DFT results

When PbGe3 (space group P-4m2) is calculated with SevenNet-l3i5 (machine-learned potential) (remark: without LO-TO splitting), the maximum zone-center phonon frequency (no LO-TO splitting) is 214 1/cm.
In experiments on unstrained GaSb (zinc blende, F-43m), the highest zone-centre phonon is 225.6 cm⁻¹ (Raman scattering). We ran DFT-PBE on gallium(III) antimonide (constrained to the AlSb lattice) (remark: without LO-TO splitting) and found that its maximum zone-center phonon frequency (no LO-TO splitting) is 208 1/cm.
When MgZnO2 (space group R3m, #160) (biaxially strained by -0.8% in the (0001) plane) is calculated with DFT-PBEsol (remark: without LO-TO splitting), the maximum zone-center phonon frequency (no LO-TO splitting) is 549 1/cm.
When Au4InAg (space group R3, #146) is calculated with PET-OMAD-S (machine-learned potential) (remark: without LO-TO splitting), the maximum zone-center phonon frequency (no LO-TO splitting) is 152 1/cm.
When Nb2S5 (space group Pmm2, #25) is calculated with MACE-MPA-0 (machine-learned potential) (remark: without LO-TO splitting), the maximum zone-center phonon frequency (no LO-TO splitting) is 370 1/cm.
We ran DFT-PBEsol on InGaSb2 (space group P3m1, #156) (uniaxially strained by -1% along [11-20]) (remark: without LO-TO splitting) and found that its maximum zone-center phonon frequency (no LO-TO splitting) is 206 1/cm.
When SrTiO3 (cubic perovskite, Pm-3m) at ambient pressure is measured, the highest zone-centre phonon is 546 cm⁻¹ (earlier experimental reports). When cubic perovskite strontium titanium trioxide (under 4 GPa) is calculated with rigid-ion Morse (force field) (remark: without LO-TO splitting), the maximum zone-center phonon frequency (no LO-TO splitting) is 713 1/cm.
We ran DFT-PBE on InAl3Sb4 (space group Pmm2) (remark: without LO-TO splitting) and found that its maximum zone-center phonon frequency (no LO-TO splitting) is 316 1/cm.
When a freestanding sheet of MoWTe4 (strained +0.75% along both in-plane axes) is calculated with DFT (LDA) (remark: without LO-TO splitting), the maximum zone-center phonon frequency (no LO-TO splitting) is 290 1/cm.
We ran PET-MAD-S 1.6 (machine-learned potential) on Ta2VN3 (space group P-6m2, #187) (remark: without LO-TO splitting) and found that its maximum zone-center phonon frequency (no LO-TO splitting) is 839 1/cm.
We ran PET-OMat-S (machine-learned potential) on Re2CuGa (space group P4/mmm, #123) (remark: without LO-TO splitting) and found that its maximum zone-center phonon frequency (no LO-TO splitting) is 252 1/cm.
We ran SevenNet-0+D3(BJ) (machine-learned potential) on YScAlN3 (space group I4mm) (remark: without LO-TO splitting) and found that its maximum zone-center phonon frequency (no LO-TO splitting) is 725 1/cm.
When AuAg3Sn4 (space group P2/m, #10) is calculated with PW91 (remark: without LO-TO splitting), the maximum zone-center phonon frequency (no LO-TO splitting) is 183 1/cm.
We ran MACE-MPA-0 (machine-learned potential) on Cd2BiTaO6 (space group R-3, #148) (remark: without LO-TO splitting) and found that its maximum zone-center phonon frequency (no LO-TO splitting) is 698 1/cm.
We ran DFT-PBEsol on YBi2O4Cl (space group P4/mmm) (+2.25% biaxial strain in the (110) plane) (remark: without LO-TO splitting) and found that its maximum zone-center phonon frequency (no LO-TO splitting) is 522 1/cm.
When Zn7S5Se2 (space group R3m) is calculated with Stillinger-Weber (force field) (remark: without LO-TO splitting), the maximum zone-center phonon frequency (no LO-TO splitting) is 466 1/cm.